1. FeMnCdPb (space group P4mm), 1.5 GPa: DFT (LDA) net moment 1.55 μB per atom
2. ordered Sn0.875Si0.125 (space group P-43m): r²SCAN+rVV10 (remark: doubtful) shear modulus (Hill average) 21.05 GPa, Young's modulus (Hill average) 55.31 GPa, elastic constant C11 70.97 GPa, elastic constant C12 38.74 GPa, elastic constant C44 25.17 GPa, Poisson's ratio (Hill average) 0.314
3. GeSb2Se2Te2 (space group R-3m), biaxially strained by -1.5% in the (0001) plane: DFT-r2SCAN volume 26.9 Å³ per atom
4. orthorhombic iron monoselenide (space group Cmme), biaxially strained by +0.75% in the (001) plane: rVV10 volume 19.6 Å³ per atom [observed: unstrained FeSe (P4/nmm): volume = 19.65 Å³/atom (293 K, diffraction)]
5. Mg3ZnO4 (space group P3m1), -3% biaxial strain in the (11-20) plane: PBE0 calculated band gap 4.68 eV
6. ordered BaCuP0.5Sb0.5 (space group P-6m2): PET-OMAD-S (machine-learned potential) (remark: without LO-TO splitting) top optical phonon 215 cm⁻¹
7. Y3In2Al2GaN8 (space group Cm), uniaxial strain ε = +1.2% along [100]: DFT (LDA) mean electron mass 0.51 electron masses
8. Ta2W2MoN5 (space group P3m1), +2.4% biaxial strain parallel to (0001), zero out-of-plane strain: DFT-PBE (remark: doubtful: the k-mesh, or the interpolation on it, may be too coarse) density of states within about 0.2 eV of the Fermi level 0.424 states/eV per atom
9. Ag3Ga3Se2STe3, two-dimensional (2D) nanosheet: DFT-PBEsol mean distance to the nearest neighbour 2.501 Å, height between the outermost atoms 5.982 Å, lattice constant a 6.475 Å, mean distance from the Ag site to its 4 nearest neighbours 2.654 Å
10. HgZnPI (space group Pmm2), biaxially strained by -1% in the (001) plane: DFT-PBEsol mean electron mass 0.15 electron masses
11. TaW3 (space group Fm-3m): DFT (LDA) volume 15.7 Å³ per atom
12. PbSiC2 (space group Pmm2), 1.5 GPa: rev-vdW-DF2 volume 15.3 Å³ per atom
13. IrOTe (space group P3m1): PBE+rVV10L density of states within about 0.2 eV of the Fermi level 1.068 states/eV per atom, mean Fermi velocity 2.331 10⁵ m/s
14. CdGeO2 (space group P4mm), 1 GPa: mBJ hole mass (harmonic mean over directions) 0.997 m_e
15. ordered Ga0.5Al0.5P (space group R3m): PET-OMAD-S (machine-learned potential) bulk modulus 74 GPa
16. TlFeO3 (space group R-3c), -1% biaxial strain in the (10-10) plane: revTPSS calculated band gap 0.00 eV
17. willemite-II trisilicon tetranitride: DFT-PBE (remark: doubtful: it includes the strain energy of another functional's geometry) energy of formation -0.99 eV per atom [observed: Si3N4 (β, P63): formation enthalpy = -827.8 kJ/mol]
18. ordered Ga0.5Al0.5Sb (space group P3m1): DFT (LDA) calculated smallest direct gap 0.354 eV
19. Ge2Sc2Te5 (space group P-3m1): rVV10 hole mass (harmonic mean over directions) 0.815 m_e, shear modulus (Hill average) 20.82 GPa, Young's modulus (Hill average) 52.36 GPa, elastic constant C11 74.90 GPa, elastic constant C12 20.25 GPa
20. indium orthovanadate (InVO4) (space group I4_1/amd): DFT-PBEsol density 5.197 g/cm³, mean distance to the nearest neighbour 1.783 Å, lattice constant a 6.816 Å, lattice constant c 6.322 Å, mean distance from the In site to its 8 nearest neighbours 2.306 Å [observed: InVO4 (phase not stated): density = 4.61 g/cm³ (crystalline phase)]
21. ordered Sc0.5Al0.5BN2 (space group Pm): DFT-PBEsol calculated band gap 1.96 eV
22. 1T-TaSe2 (space group P-3m1), -3% biaxial strain in the (0001) plane, other dimensions held: r²SCAN+rVV10 density of states within about 0.2 eV of the Fermi level 0.442 states/eV per atom, mean Fermi velocity 6.145 10⁵ m/s, energy relative to the unstrained cell 23.54 meV/atom, mean in-plane stress, positive in tension -5.845 GPa
23. orthorhombic perovskite monostrontium ruthenate, sheared by +3% between the [010] and [001] axes: DFT-PBEsol density of states within about 0.4 eV of the Fermi level 0.496 states/eV per atom, spin polarisation near the Fermi level -26.50 %, largest spin moment on one atom 1.022 μB, energy relative to the unstrained cell 2.370 meV/atom, shear stress 2.110 GPa [observed: unstrained SrRuO3 (perovskite, Pnma): ordered moment = 1.4 μB (for Ru, neutron diffraction)]
24. potassium tetraoxotechnetate(VII) (KTcO4) (space group I4_1/a), 3 GPa: DFT-PBEsol mean electron mass 2.46 electron masses